Calculated properties

When Cu3BiSe4 (No. 25) is calculated with OFR2, the density of states within about 0.4 eV of the Fermi energy is 0.626 states/eV per atom.
We ran HISS on a (110)-oriented La6CN2 surface (No. 2) (slab thickness = 6.2 Å) and found that its work function is 2.52 eV.
When Sn(Bi) in Ba2ZnBi2 (No. 15) (1 in every 12 substituted) is calculated with hybrid DFT (HSE06) (remark: doubtful: it includes the strain energy of another functional's geometry), the energy of substitution is 1.23 eV.
We ran DFT (PBEsol) on a (11-20)-oriented CaMg2PBi surface (No. 156) (slab thickness = 4.5 Å) and found that its E_vac − E_VBM is 4.42 eV.
We ran hybrid DFT (HSE06) on CuHg2AlSe4 (No. 82) and found that its hole effective mass (harmonic mean over directions) is 0.229 m₀.
When Ti(Hf) in HfCoAl2 (No. 123) (1 in every 8 substituted) is calculated with optB86b-vdW (remark: doubtful), the M_tot per cell is 2.828 μB.
We ran vdW-DF-C09 on Co substituting for Cr in Cr3Si (Pm-3n) (1 in 24) (remark: doubtful: it includes the strain energy of another functional's geometry) and found that its energy of substitution is 0.63 eV.
We ran SCAN+rVV10 on neutral Cu(i) in Cd2SnGeAs4 (No. 121) (32 atoms per supercell) and found that its density of states within about 0.4 eV of the Fermi energy is 0.136 states/eV per atom.
When Cd substituting for Ga (site 1 of 2) in AgAuGa2Se4 (I-4) (1 in 10) is calculated with hybrid DFT (HSE06), the calculated width of the largest electronic gap close to EF is 0.711 eV and the calculated energy gap between occupied and unoccupied states is 0.000 eV.
When InMoO4F (No. 12) is calculated with hybrid DFT (HSE06), the a-axis length is 9.217 Å, the lattice parameter b is 7.093 Å and the length of lattice vector c is 8.765 Å.
We ran PET-MAD-S 1.6 (machine-learned potential) on K substituting for Ba in Ba3SrAs (R-3m) (1 in 21) and found that its energy of substitution is 0.81 eV.
We ran rev-vdW-DF2 on Ta3B4 (Immm) and found that its density of states within about 0.4 eV of the Fermi energy is 0.274 states/eV per atom.
When YBiMo2N6 (C2/c) is calculated with WC, the calculated bandgap is 1.39 eV.
When Bi(Ti) in Hf2TiSiO8 (No. 119) (1 in every 4 substituted) is calculated with r²SCAN+D3(BJ)-ATM (remark: doubtful: it includes the strain energy of another functional's geometry), the energy of substitution is 8.59 eV.
We ran PBEsol+D3(BJ) on neutral Al(P) in GaAlPAs (No. 156) (36 atoms per supercell) (remark: doubtful: the moment doesn't fit the electron count, so bands are partly filled on this k-mesh) and found that its M_tot per cell is 0.745 μB and its largest on-site spin moment is 0.223 μB.
We ran DFT (PBEsol) on Zr2TiCu (P4/mmm) and found that its bulk modulus B is 117 GPa.
We ran hybrid DFT (HSE06) on hexagonal La2O2S (at a (0001) biaxial strain of +3%) and found that its calculated width of the largest electronic gap close to EF is 4.242 eV and its calculated energy gap between occupied and unoccupied states is 4.242 eV.
We ran PET-OMat-S (machine-learned potential) on Cd(Mg) in MgLaPt (No. 129) (1 in every 8 substituted) and found that its energy of substitution is 0.03 eV.
When AuCu4 (No. 71) is calculated with PET-OMat-S (machine-learned potential) (remark: without LO-TO splitting), the maximum zone-center phonon frequency (no LO-TO splitting) is 221 cm^-1.
We ran DFT (PBEsol) on RuRh6Pd (No. 123) and found that its density of states within about 0.4 eV of the Fermi energy is 1.221 states/eV per atom.
When the (100) surface of Hf2CoAu (P21/m) (10.0 Å film) is calculated with HISS, the work function is 4.37 eV.
We ran hybrid DFT (HSE06) on cubic spinel CuRh2O4 and found that its largest on-site spin moment is 0.736 μB. In the lab, CuRh2O4 (tetragonally distorted spinel, I41/amd) shows an ordered moment of 0.56 μB (powder, for Cu, 4 K, neutron scattering).
When Zn substituting for Au in delta-AuSn (P63/mmc) (1 in 16) is calculated with r²SCAN+D3(BJ)-ATM, the energy of substitution is 0.30 eV.
We ran MS0 on Bi(Si) in LaW2Si2C (No. 123) (1 in every 8 substituted) and found that its density of states within about 0.4 eV of the Fermi energy is 0.448 states/eV per atom.
We ran DFT (LDA) on In(Sc) (next to 3 As and 2 S) in Sc8As4S3 (No. 12) (12.5% In substitution) and found that its density of states within about 0.4 eV of the Fermi energy is 0.389 states/eV per atom.
When a (10-10)-oriented Zn6S5Se surface (No. 157) (slab thickness = 11.4 Å) is calculated with DFT (PBEsol), the E_vac − E_VBM is 6.03 eV.
When Ca(Nb) in 2H-NbSe2 (No. 194) (1 in every 8 substituted) is calculated with r²SCAN+D3(BJ), the a-axis length is 3.525 Å, the length of lattice vector c is 12.79 Å, the average distance from the impurity site to the 6 nearest atoms is 2.775 Å and the volume change per atom is 3.088 %.
We ran HSE06+D3 on SiSTe (No. 14) and found that its calculated lowest direct bandgap is 2.913 eV.
We ran DFT (LDA) on La3Te2S (No. 164) and found that its density of states within about 0.4 eV of the Fermi energy is 0.699 states/eV per atom.
We ran r²SCAN+rVV10 on a (100)-oriented LaNi2SbN surface (No. 63) (slab thickness = 5.6 Å) and found that its density of states within about 0.2 eV of the Fermi energy is 0.758 states/eV per atom.
When a (001)-oriented PdNi4Cu4 surface (No. 139) (slab thickness = 3.5 Å) is calculated with MACE-MPA-0 (machine-learned potential), the surface energy γ is 1.74 J/m^2.
When a (010)-oriented Ba2Cu3O5 surface (No. 71) (slab thickness = 3.9 Å) is calculated with DFT (PBEsol), the density of states within about 0.2 eV of the Fermi energy is 0.258 states/eV per atom.